DFT results

MgCd4Zn2Te7 (No. 44), mercury incorporated on the zinc sublattice (site 1 of 2), 1 in 4 by DFT (PBEsol) => calculated largest spacing between adjacent energy levels near the Fermi level 0.753 eV, calculated HOMO-LUMO energy gap ΔEHL 0.753 eV
K2SnTeO6 (R3), neutral O vacancy (site 2 of 2), 30-atom cell by hybrid DFT (HSE06) => calculated largest spacing between adjacent energy levels near the Fermi level 3.254 eV, calculated HOMO-LUMO energy gap ΔEHL 3.254 eV
fergusonite lanthanum niobate (No. 15) by GW (G₀W₀@HSE06) (remark: doubtful: this method may have relaxed the cell to another structure than the given one) => calculated largest spacing between adjacent energy levels near the Fermi level 6.346 eV, calculated HOMO-LUMO energy gap ΔEHL 6.346 eV [lab value: band gap 4.35 eV (monoclinic fergusonite, powder, UV-vis diffuse reflectance)]
Ba3As2P (No. 189) by hybrid DFT (HSE06) => calculated largest spacing between adjacent energy levels near the Fermi level 0.988 eV, calculated HOMO-LUMO energy gap ΔEHL 0.988 eV
Ga3Al3P4As2 (No. 8) by hybrid DFT (HSE06) => calculated largest spacing between adjacent energy levels near the Fermi level 2.143 eV, calculated HOMO-LUMO energy gap ΔEHL 2.143 eV
Al5P2As2Sb (Cm), Zn substituting for Al (next to 1 As and 3 P), 1 in 15 by DFT (PBEsol) => calculated largest spacing between adjacent energy levels near the Fermi level 0.380 eV, calculated HOMO-LUMO energy gap ΔEHL 0.000 eV
K2MoO3S (No. 12), neutral molybdenum interstitial, 28-atom cell by WC => calculated largest spacing between adjacent energy levels near the Fermi level 1.219 eV, calculated HOMO-LUMO energy gap ΔEHL 0.328 eV
cadmium sulfide (No. 8), indium incorporated on the cadmium sublattice (site 6 of 6), 1 in 18 by DFT (r2SCAN) => calculated largest spacing between adjacent energy levels near the Fermi level 1.296 eV, calculated HOMO-LUMO energy gap ΔEHL 0.000 eV [lab value: undoped CdS (phase not stated): band gap 2.4 eV (bulk macrocrystals)]
tellurium trioxide (No. 167), germanium incorporated on the tellurium sublattice, 1 in 8 by hybrid DFT (HSE06) => calculated largest spacing between adjacent energy levels near the Fermi level 1.947 eV, calculated HOMO-LUMO energy gap ΔEHL 0.441 eV, total magnetization of the cell 2 μB, maximum atom-resolved spin moment 0.307 μB [lab value: undoped TeO3 (VF3-type rhombohedral (phase I, beta-TeO3), R-3c): band gap 3.25 eV (powder)]
WAlO4 (No. 12) by DD-PBE0 => calculated largest spacing between adjacent energy levels near the Fermi level 2.599 eV, calculated HOMO-LUMO energy gap ΔEHL 2.599 eV
ordered Mg0.375Cd0.375Zn0.25Se (No. 81) by hybrid DFT (HSE06) => calculated largest spacing between adjacent energy levels near the Fermi level 2.436 eV, calculated HOMO-LUMO energy gap ΔEHL 2.436 eV
Be3ZnTe4 (P-43m), B substituting for Be, 16.7% B by rSCAN => calculated largest spacing between adjacent energy levels near the Fermi level 0.813 eV, calculated HOMO-LUMO energy gap ΔEHL 0.000 eV
SrCu2GeS4 (P3221), neutral H interstitial, 24-atom cell by DD-r2SCANH => calculated largest spacing between adjacent energy levels near the Fermi level 1.774 eV, total magnetization of the cell 1 μB, maximum atom-resolved spin moment 0.228 μB [lab value: undoped SrCu2GeS4 (trigonal): band gap 2.8 eV]
Ga2AlN2P (Imm2), neutral P-on-N antisite, 30-atom cell by B3LYP => calculated largest spacing between adjacent energy levels near the Fermi level 1.789 eV, calculated HOMO-LUMO energy gap ΔEHL 1.789 eV
La2S2Po (No. 164), antimony incorporated on the polonium sublattice, 1 in 6 by hybrid DFT (HSE06) (remark: doubtful: a hybrid seldom loses a moment, so this one has probably kept a false state from its start) => calculated largest spacing between adjacent energy levels near the Fermi level 1.893 eV, calculated HOMO-LUMO energy gap ΔEHL 0.000 eV, total magnetization of the cell 0.000 μB, maximum atom-resolved spin moment 0.000 μB
NiB4O7 (No. 63), silicon incorporated on the boron sublattice (site 2 of 2), 1 in 16 by DD-r2SCANH (remark: doubtful) => calculated largest spacing between adjacent energy levels near the Fermi level 1.184 eV